{"formula": "Cs2Li2SiO4", "sg": "P-1, no. 2", "case": "(0 1 0)-oriented surface", "xc": "r2SCAN meta-GGA", "γ_surf [J/m²]": 0.35}
{"formula": "In2V2O7", "sg": "C2/m", "xc": "HSE06 hybrid DFT", "theoretical band gap [eV]": 2.24}
{"formula": "α-LiMgP", "xc": "r2SCAN meta-GGA", "formation enthalpy [eV atom⁻¹]": -0.53}
{"formula": "ZrAuIn", "sg": "F-43m", "xc": "HSE06 hybrid DFT", "theoretical direct gap Eg^dir [eV]": 0.88, "theoretical band-gap energy (incl. SOC) [eV]": 0.58}
{"formula": "La3Ta2N6", "sg": "I4/mmm, no. 139", "xc": "PBEsol+DMFT at 600 K, paramagnetic", "DMFT mass enhancement": 1.02, "electronic specific heat coefficient γ per formula unit from dynamical mean-field theory [mJ/(mol K²)]": 4.5, "instantaneous on-site magnetic moment m_inst (DMFT) [μ_B]": 1.486, "long-lived local magnetic moment (DMFT) [μ_B]": 0.04, "PM-state E_gap (DMFT) [eV]": 0.0}
{"formula": "manganese gallium selenide", "sg": "I-4, no. 82", "xc": "HSE06 hybrid DFT", "V/N [Å^3/atom]": 25.6, "observed": "volume = 24.76 Å³/atom (diffraction)"}
{"formula": "ordered Mg0.5Zn0.5S", "sg": "P-4m2, no. 115", "xc": "HSE06 hybrid DFT", "theoretical band gap [eV]": 3.76}
{"formula": "RbAg2Cl3", "sg": "Cmcm, no. 63", "xc": "r2SCAN+rVV10", "volumetric mass density [g/cm^3]": 4.06, "decomposition energy (negative if stable) [meV atom⁻¹]": 62, "E_coh [eV atom⁻¹]": 3.00}
{"formula": "LaAgZnAs2", "sg": "P2_1/m, no. 11", "xc": "a fit to the RPA's screening (on r2SCAN's bands)", "inverse screening radius [Å⁻¹]": 1.27}
{"formula": "ZrIrSi", "sg": "Pnma, no. 62", "xc": "isotropic Eliashberg theory in PBEsol", "Tc (isotropic Migdal–Eliashberg) [K]": 2.5, "observed": "superconducting temperature = 1.7 K (from the electrical resistivity, on a polycrystal)"}
{"formula": "cubic zinc sulphide", "xc": "AFQMC on the volume (with the RPA's size correction)", "bulk modulus K calculated with AFQMC [GPa]": 77.5, "equilibrium volume V0 from auxiliary-field QMC [Å^3/atom]": 19.71, "relative change in cell volume on going from DFT to auxiliary-field QMC [%]": 0.7, "observed": "bulk modulus = 76.9 GPa (sphalerite), volume = 20.51 Å³/atom (diffraction)"}
{"formula": "Nb2CS MAX phase", "case": "compare: mixture", "xc": "BEEF-vdW against the same mixture relaxed again", "E(compound) − E(competing-phase mixture) in BEEF-vdW [meV atom⁻¹]": 18}